When cubic AsLaO6Ra2 (space group Fm-3m) is calculated with DFT-PBEsol, the calculated VBM–CBM gap is 3.65 eV. We ran DFT-r2SCAN on cubic intermetallic CaLuIr4 (space group F-43m) and found that its calculated VBM–CBM gap is 0.00 eV. We ran DFT-r2SCAN on tetragonal K3Li12O16RbSi4 (space group I4/m) and found that its calculated VBM–CBM gap is 5.73 eV. We ran DFT-HSE06 on triclinic As7Ge8Te20Ti (space group P1) and found that its calculated VBM–CBM gap is 0.72 eV. We ran DFT-r2SCAN on CdSb-type AsZn and found that its calculated VBM–CBM gap is 0.62 eV. Measurements on AsZn (Pbca) find a band gap of 0.9 eV (diffuse reflectance). When Ba5P4 (space group Pnma) is calculated with DD-r²SCANH with spin-orbit coupling, the calculated VBM–CBM gap is 1.74 eV. We ran HSEsol on lanarkite-type MoO5Pb2 and found that its calculated VBM–CBM gap is 3.74 eV. Measurements on MoO5Pb2 (C2/m) find a band gap of 4.25 eV (single crystal, optical absorption edge). When monoclinic Ag2GeHgS4 (space group Pc) is calculated with DFT-HSE06, the calculated VBM–CBM gap is 1.53 eV. We ran DD-r²SCANH with spin-orbit coupling on wurtzite-kesterite Cu2GeS4Zn and found that its calculated VBM–CBM gap is 1.99 eV. Measurements on Cu2GeS4Zn (wurtz-stannite, Pmn21) find a band gap of 2.14 eV (indirect, E parallel to b, extrapolated to 0 K, polarised optical absorption). We ran HSEsol on cubic Ag8Br48Cs16LuSc7 (space group Fm-3m) and found that its calculated VBM–CBM gap is 4.06 eV. We ran DFT-HSE06 on orthorhombic B2Ca2O5 (space group P2_12_12_1) and found that its calculated VBM–CBM gap is 6.55 eV. We ran HSEsol on cubic K3S4Sb (space group I-43m) (spin-unpolarized) and found that its calculated VBM–CBM gap is 3.39 eV. When cubic Pb15CdTe16 (lead cadmium telluride) (space group Im-3m) is calculated with HSEsol, the calculated VBM–CBM gap is 0.77 eV. We ran DFT-r2SCAN on CsMo6Se7 (space group R-3) and found that its calculated VBM–CBM gap is 0.00 eV. Measurements on it find a band gap of 0 eV (a metal, no gap). We ran DD-RSH-CAM with spin-orbit coupling on trigonal La3Ga5ZrO14 (lanthanum gallium zirconium oxide) (space group P321) and found that its calculated VBM–CBM gap is 6.99 eV. When Mg3HgS4 (space group P-43m) is calculated with DFT-HSE06, the calculated VBM–CBM gap is 3.02 eV. When johannsenite (CaMnO6Si2) is calculated with r²SCAN+U+rVV10, the calculated VBM–CBM gap is 3.58 eV. When orthorhombic intermetallic Mg8Sn (space group Cmcm) is calculated with DFT-r2SCAN, the calculated VBM–CBM gap is 0.00 eV. We ran DFT-r2SCAN on hexagonal intermetallic Zr3Ti2Al3 (space group P6_3/mcm) and found that its calculated VBM–CBM gap is 0.00 eV. When hexagonal CFO3RbSr (space group P-6m2) is calculated with DFT-HSE06, the calculated VBM–CBM gap is 5.96 eV. We ran DFT-r2SCAN on tetragonal Ni6GaSi (nickel gallium silicide) (space group P4/mmm) and found that its calculated VBM–CBM gap is 0.00 eV. When LiGe2N3 (space group Cmc21) is calculated with DD-RSH-CAM with spin-orbit coupling, the calculated VBM–CBM gap is 5.11 eV. Experimentally, it has a band gap of 3.9 eV (powder, diffuse reflectance). When Na3SiTe3 (space group P21/c) (start: r²SCAN) is calculated with GW (G0W0@r²SCAN), the calculated VBM–CBM gap is 3.45 eV. We ran DFT-HSE06 on trigonal Cl2Mg2S (space group P-3m1) and found that its calculated VBM–CBM gap is 5.15 eV.